Calculations on LuYO3 (P3m1) (on the lattice of LaYO3) with PBEsol yield a theoretical smallest direct gap of 3.558 eV. Calculations on cubic BZO (Pm-3m, cubic) with LAK yield a theoretical smallest direct gap of 4.078 eV. When it is measured, the smallest direct gap is 5.3 eV (cubic perovskite, Γ-Γ). With mBJ, we obtain for SnHf3O8 (C2/m, monoclinic) (at the lattice parameters of Ge3SnO8) (remark: doubtful: a control may not isolate what it is meant to, or may not be quite as described) a theoretical smallest direct gap of 5.656 eV. Calculations on AlSb (F-43m) (on the lattice of GaSb) with PBE yield a theoretical smallest direct gap of 1.334 eV. In the lab, unstrained AlSb (zincblende, F-43m) shows a smallest direct gap of 2.22 eV (298 K, electroreflectance). Calculations on LiCH3O3 (Pna21) (-0.5% biaxial strain in the (001) plane) with HSE06@PBE yield a theoretical smallest direct gap of 7.259 eV. With LDA, we obtain for AgH4GaO4 (P2/m) a theoretical smallest direct gap of 0.918 eV. Calculations on Nowotny–Juza lithium zinc phosphide (-0.5% uniaxial strain parallel to [001]) with GW (G0W0 from PBE) yield a theoretical smallest direct gap of 2.476 eV. With GW (G0W0 from PBE), we obtain for SnHfO4 (Cmmm, orthorhombic) (biaxial ε_∥ = +0.8%, (100) plane) a theoretical smallest direct gap of 3.575 eV. Calculations on Zn3MgO4 (P3m1, trigonal) with GW (G0W0 from PBEsol) yield a theoretical smallest direct gap of 2.543 eV. Experiment gives Mg0.25Zn0.75O (alloy, wurtzite, P63mc) a band gap of 3.8 eV (film, 300 K, optical absorption). With GW (G0W0 from PBE), we obtain for Al2GaAs3 (P3m1, trigonal) (biaxial ε_∥ = +2.4%, (0001) plane) a theoretical smallest direct gap of 1.261 eV. Calculations on HfMg4SiO8 (C2/m, monoclinic) with HSE06@PBE yield a theoretical smallest direct gap of 5.117 eV. With PBEsol+D3(BJ), we obtain for AgZn2GaS4 (Pmn21) a theoretical smallest direct gap of 1.547 eV. Calculations on lanthanum yttrium sulfide (LaYS3) (P3m1, trigonal) (-0.5% uniaxial strain parallel to [11-20]) with HSE06@PBE yield a theoretical smallest direct gap of 3.127 eV. As measured, unstrained LaYS3 (P21/m) has a band gap of 2.0 eV (at an unstated temperature). With HSE06, we obtain for Mg6SeTe5 (Cmmm, orthorhombic) a theoretical smallest direct gap of 1.254 eV. With PBEsol, we obtain for Pt2SnZrS8 (C2/m, monoclinic) a theoretical smallest direct gap of 0.792 eV. Calculations on cubic potassium hexachlorostannate(IV) (Fm-3m, cubic) (+1% uniaxial strain parallel to [111]) with PBE0@PBE yield a theoretical smallest direct gap of 4.545 eV. With r2SCAN, we obtain for NbPb2ScO6 (Pmm2, orthorhombic) (+1.6% uniaxial strain parallel to [010]) a theoretical smallest direct gap of 2.781 eV. When unstrained NbPb2ScO6 (alloy, Pm-3m) is measured, the band gap is 3.2 eV (optical absorption edge). Calculations on ZrSi2O6 (C222, orthorhombic) with HSE06@PBE yield a theoretical smallest direct gap of 7.007 eV. With HSE03, we obtain for SnGeSi2O8 (Cmmm, orthorhombic) (biaxial ε_∥ = -1.6%, (001) plane) a theoretical smallest direct gap of 4.014 eV. With r2SCAN, we obtain for PtRbCsCl6 (F-43m, cubic) (at a pressure of 8 GPa) a theoretical smallest direct gap of 1.703 eV. Calculations on cubic CsPbBr3 (Pm-3m) with HSE06@PBE yield a theoretical smallest direct gap of 1.990 eV. With HSE06@PBE, we obtain for NbTaLiNaO6 (C2, monoclinic) a theoretical smallest direct gap of 5.947 eV. Calculations on indium monosulfide (InS) (P63/mmc, hexagonal) (at a pressure of 2 GPa) with GW (G0W0 from PBE) yield a theoretical smallest direct gap of 1.554 eV. In the lab, InS (β, orthorhombic) at ambient pressure shows a smallest direct gap of 2.58 eV. Calculations on RbNa5S6 (Amm2) (+3% biaxial strain in the (010) plane) with PBEsol yield a theoretical smallest direct gap of 1.641 eV.